compound & symmetry & case & functional & remark & result & experimental value \\
\hline
Pb2NiWO6 & Fm-3m & - & PBE+U & - & largest local spin magnetic moment μ_spin 1.810 Bohr magnetons & - \\
trigonal ordered MgS0.5Te0.5 & #156 & under biaxial strain of -2% in the (0001) plane & PBEsol & - & low-frequency dielectric constant 7.8 & - \\
orthorhombic WTiO4 & #65 & - & PET-OMat-S (machine-learned potential) & doubtful: it relaxed to a cell whose proportions differ from the given one's by over 8%; without LO-TO splitting & maximum zone-center phonon frequency (no LO-TO splitting) 739 cm-1 & - \\
cubic ScSe & #216 & - & PET-MAD-S 1.6 (machine-learned potential) & doubtful: it includes the strain energy of another functional's geometry & formation energy per atom -1.41 eV/atom & - \\
trigonal GeSi5C6 & #157 & - & GFN1-xTB (tight binding) & - & computed E_g 2.83 eV & - \\
trigonal Mg3Sb2 & #164 & under biaxial strain of -1% in the (10-10) plane & PW91 & - & lowest ω_opt(Γ) (< 0 if imaginary) 75.33 cm-1 & - \\
orthorhombic Cd3PAs & #67 & - & PBEsol & - & theoretical density 6.053 g/cm3; mean nearest-neighbor separation 2.673 Å; unit-cell parameter a 8.612 Å; b 9.008 Å; unit-cell parameter c 6.268 Å; mean first-shell distance at the Cd site 2.809 Å & - \\
hexagonal YC2 & #191 & - & PBEsol & - & elastic modulus C13 167.2 GPa; elastic modulus C33 379.3 GPa; elastic modulus C44 195.5 GPa; ν_H 0.261; longitudinal wave velocity of the polycrystalline aggregate 7.640 km/s; transverse wave speed c_T in a polycrystalline solid 4.346 km/s & - \\
shandite-type Ni3Sn2S2 & #166 & under biaxial strain of +0.5% in the (10-10) plane & PET-OMat-S (machine-learned potential) & - & energy difference ΔE with respect to the unstrained lattice 0.337 meV atom⁻¹; average in-plane stress (tensile positive) 0.631 GPa & - \\
orthorhombic CdB4Sn & #47 & - & r2SCAN & - & average DOS within approximately ±0.2 eV of the Fermi level 0.255 states/eV per atom & - \\
Sc2InGaO6 & P-3m1 & +1.6% biaxial strain in the (0001) plane & PBEsol & - & unit-cell parameter a 3.414 Å; unit-cell parameter c 12.25 Å; theoretical density 4.975 g/cm3; mean nearest-neighbor separation 2.070 Å; shortest O–X distance (X in the first shell) 1.971 Å; maximum distance from O to its first-shell neighbors 2.225 Å & - \\
tetragonal BiGaO3 & #140 & - & SevenNet-0 (machine-learned potential) & - & lowest ω_opt(Γ) (< 0 if imaginary) -197.1 cm-1 & - \\
maricite-type NaMnPO4 & - & under biaxial strain of -0.5% in the (100) plane & CHGNet 0.3.0 (machine-learned potential) & not the ground state & V/N 12.3 A^3/atom & unstrained NaMnPO4 (Pnma): volume = 11.46 Å³/atom (diffraction) \\
trigonal PbSi4C3Ge2 & #156 & - & PBEsol & - & average DOS within approximately ±0.2 eV of the Fermi level 0.199 states/eV per atom & - \\
rhombohedral ordered AlAs0.25Sb0.75 & #160 & under biaxial strain of +2% in the (0001) plane & PET-OMat-S+D3(BJ) (machine-learned potential) & - & V/N 28.3 A^3/atom & - \\
ScInYGaN4 & P2/m & +1.6% uniaxial strain along [100], other dimensions held & GLLB-SC & - & electron band mass 0.12 m_0 & - \\
β-MgCl2 & - & under biaxial strain of +1% in the (0001) plane & r2SCAN+D3(BJ) & - & m_h* (harmonic average over directions) 1.312 m_0; energy difference ΔE with respect to the unstrained lattice 1.245 meV atom⁻¹; average in-plane stress (tensile positive) 0.891 GPa & - \\
orthorhombic ordered Hf0.75Zr0.25O2 & #65 & P = 15 GPa & optB88-vdW & - & electron band mass 0.93 m_0 & - \\
hexagonal NbSnS4 & #187 & - & r2SCAN+D3(BJ) & - & theoretical density 4.479 g/cm3; mean nearest-neighbor separation 2.536 Å; unit-cell parameter a 3.453 Å; unit-cell parameter c 12.20 Å; mean bond length between the Nb site and its 6 nearest neighbours 2.505 Å & - \\
tetragonal PbSnSeTe & #123 & ε = +2% along [110], all other strain components zero & PBEsol & - & energy difference ΔE with respect to the unstrained lattice 4.442 meV atom⁻¹; σ_uniaxial (tensile > 0) 2.351 GPa & - \\
orthorhombic Pb2ZrTiO6 & #38 & (001) in-plane biaxial strain of +4.5%, no out-of-plane cell relaxation & PBEsol & - & energy difference ΔE with respect to the unstrained lattice 50.39 meV atom⁻¹; average in-plane stress (tensile positive) 12.23 GPa & - \\
monoclinic NaCrTeS4 & #10 & ε = -4.5% along [010], all other strain components zero & PBE & - & mean nearest-neighbor separation 2.516 Å; shortest S–X distance (X in the first shell) 2.422 Å; maximum distance from S to its first-shell neighbors 2.895 Å & - \\
tetragonal KLaSn2O6 & #123 & under biaxial strain of +1% in the (110) plane & r2SCAN+rVV10 & - & V/N 13.4 A^3/atom & - \\
rhombohedral ordered In0.5Al0.5Sb & #160 & under biaxial strain of -0.75% in the (0001) plane & PBEsol & - & m_h* (harmonic average over directions) 0.079 m_0; energy difference ΔE with respect to the unstrained lattice 1.148 meV atom⁻¹; average in-plane stress (tensile positive) -0.772 GPa & - \\
rhombohedral Cu3TeS3Cl & #160 & under biaxial strain of -0.5% in the (11-20) plane & LDA & - & electron band mass 0.33 m_0 & - \\
trigonal In5AlN6 & #157 & - & r2SCAN & - & bulk modulus 151 GPa & - \\
orthorhombic Lu2In3Sn3 & #25 & - & PET-OMAD-S (machine-learned potential) & - & Voigt–Reuss–Hill shear modulus 16.65 GPa; aggregate Young's modulus Y (VRH) 45.83 GPa & - \\
orthorhombic KLiTa2O6 & #25 & - & LDA & doubtful & m_h* (harmonic average over directions) 1.707 m_0 & - \\
cubic ordered Al0.75In0.25 & #221 & under biaxial strain of +0.75% in the (111) plane & LDA & - & average DOS within approximately ±0.2 eV of the Fermi level 0.441 states/eV per atom; ⟨v_F⟩ 12.19 10⁵ m/s; energy difference ΔE with respect to the unstrained lattice 0.485 meV atom⁻¹; average in-plane stress (tensile positive) 0.492 GPa & - \\
orthorhombic Mn5AgF12 & #65 & - & r2SCAN & - & largest local spin magnetic moment μ_spin 4.620 Bohr magnetons & - \\
tetragonal K2MgCrF6 & #139 & P = 5 GPa & AM05 & - & net spin moment 0.40 μ_B/atom & - \\
trigonal HfSnS2Se2 & #156 & under biaxial strain of +2% in the (0001) plane & GW (G₀W₀@PBE) & - & computed E_g 0.99 eV & - \\